CuSn4 [Ccce, #68] was studied in PBE+rVV10L (remark: doubtful), where its DOS near E_F (about ±0.2 eV) equals 0.429 states/eV per atom. CoV2Se4 [C2/m] was studied in LAK, where its DOS near E_F (about ±0.2 eV) equals 0.589 states/eV per atom. As measured, SrRuO3 (Pnma) has an ordered moment of 1.4 μB (for Ru, at a low temperature, by neutron diffraction, on a powder). Within PBEsol, SrRuO3 [I4/mcm, #140] (uniaxial [100] strain of +2.4%) is found to have a DOS near E_F (about ±0.2 eV) of 0.584 states/eV per atom, a spin polarisation of the electronic states near the Fermi level of -18.70 %, a maximum local spin moment of 1.059 μ_B, an E_strained − E_unstrained of 3.832 meV/atom and a uniaxial stress (tension positive) of 4.359 GPa. Within WC, TiNi2Sb [P63/mmc, #194] is found to have a DOS near E_F (about ±0.2 eV) of 0.732 states/eV per atom.